Simulation summary

With DFT (PBEsol), we obtain for ScInTe2 (P-3m1) a formation energy from the elements of -0.81 eV atom⁻¹.

Calculations on S2Y (P42/mnm) with SCAN yield a power reflection coefficient at 589 nm of 3.612 %, an optical constant n at 589 nm of 1.226, an extinction coefficient at 589 nm of 0.364, an optical constant n at 193 nm of 2.054 and an extinction coefficient at 193 nm of 0.784.

Calculations on AsBaK (F-43m) (in the unit cell of KBaSb) with DFT (r2SCAN) yield a shear modulus (VRH average) of 8.26 GPa, a Hill-averaged Young's modulus of 19.92 GPa, an elastic stiffness c11 of 31.91 GPa, an elastic stiffness c12 of 0.99 GPa and an elastic stiffness c44 of 5.28 GPa.

With MS-B86bl, we obtain for BeSe4Zn3 (P-43m) (ε_[001] = -3%, uniaxial) a volume per atom of 21.4 Å³ per atom.

Calculations on Hf3Si4Ta3 (Amm2) (ε_[100] = -2%, uniaxial) with PET-OMAD-S (machine-learned potential) yield a volume per atom of 16.3 Å³ per atom.

Calculations on anticotunnite Li2O with optB88-vdW yield a calculated E_g of 6.01 eV. Experimentally, Li2O (Fm-3m) has a band gap of 8.0 eV.

With rVV10, we obtain for C7H5NS5 (P-1) (-1.5% uniaxial strain along [100]) (remark: doubtful) a directional harmonic mean hole mass ⟨1/m_h*⟩⁻¹ of 1.622 m₀.

Calculations on Fe2InSi (P4/mmm) (no spin) with HISS yield an electronic density of states near the Fermi level (within about 0.4 eV) of 0.247 states/eV per atom.

With DFT (r2SCAN), we obtain for Ag7In (Pmmm) an incompressibility of 96 GPa.

With BEEF-vdW, we obtain for Hf2OZr2 (P4/mmm) a formation energy from the elements of -1.08 eV atom⁻¹.

Calculations on CoPt3Si8Ti2W2 (C2/m) with hybrid DFT (HSE06) yield an electronic density of states near the Fermi level (within about 0.4 eV) of 0.319 states/eV per atom.

With rMS-RPBEl, we obtain for Ti7Bi (I4/mmm) (remark: doubtful: it includes the strain energy of another functional's geometry) a formation energy from the elements of -0.07 eV atom⁻¹.